{"compound": "monoclinic Mo1 O8 V3", "space_group": "#12", "system": "+1.5% isotropic strain within the (001) plane", "method": "DFT-PBEsol", "net magnetic moment [μB per atom]": 0.35}
{"compound": "rhombohedral Br1 Fe2 P1", "space_group": "#166", "system": "at 9 GPa", "method": "DFT (LDA)", "net magnetic moment [μB per atom]": 0.46}
{"compound": "VSe", "space_group": "Cmcm", "system": "+3% biaxial strain in the (001) plane", "method": "DFT-PBE", "net magnetic moment [μB per atom]": 0.00}
{"compound": "MoCrSb4", "space_group": "P2", "system": "on the lattice of MoCrBi4", "method": "DFT (LDA)", "net magnetic moment [μB per atom]": 0.00}
{"compound": "Ni3Ir", "space_group": "Pmm2", "method": "DFT-r2SCAN", "net magnetic moment [μB per atom]": 0.66}
{"compound": "PtNi", "space_group": "R-3m", "method": "BLYP", "net magnetic moment [μB per atom]": 0.50, "measured": "Ni0.5Pt0.5 (alloy, Fm-3m): saturation moment per atom 0.22 μB (average moment per atom)"}
{"compound": "Ca2FeO3Cl", "system": "sheet, -1% biaxial strain in its plane", "method": "DFT-r2SCAN", "net magnetic moment [μB per atom]": 0.67}
{"compound": "MnFeCo3Ni3", "space_group": "P-4m2", "method": "revTPSS", "net magnetic moment [μB per atom]": 1.56}
{"compound": "CoMnO3", "space_group": "R-3", "system": "+3% uniaxial strain along [0001]", "method": "AM05", "net magnetic moment [μB per atom]": 0.00, "measured": "unstrained CoMnO3 (ilmenite, R-3): saturation moment per atom 0.144 μB (extrapolated to 0 K and infinite field)"}
{"compound": "monoclinic Fe1 H2 O5 Se1", "space_group": "#15", "method": "RPBE+U", "net magnetic moment [μB per atom]": 0.44}
{"compound": "orthorhombic Ni1 Pd1", "space_group": "#59", "method": "DFT-r2SCAN", "net magnetic moment [μB per atom]": 0.56}
{"compound": "cubic Cl1 F1 Mn1", "space_group": "#216", "method": "DFT-r2SCAN", "remark": "not the ground state", "net magnetic moment [μB per atom]": 1.67}
{"compound": "tetragonal O2 Pb1 Se1 V1", "space_group": "#123", "system": "in the PbZrO₂Se lattice", "method": "DFT-PBE", "net magnetic moment [μB per atom]": 0.20}
{"compound": "Co3Au3PdZn", "space_group": "P4mm", "method": "DFT (LDA)", "net magnetic moment [μB per atom]": 0.67}
{"compound": "triclinic Cu1 F12 Fe1 Pt2", "space_group": "#2", "system": "uniaxial [100] strain of -2.25%", "method": "AM05", "net magnetic moment [μB per atom]": 0.31}
{"compound": "tetragonal O4 Ti1 V1", "space_group": "#113", "system": "+0.5% isotropic strain within the (001) plane", "method": "DFT-PBE", "net magnetic moment [μB per atom]": 0.17}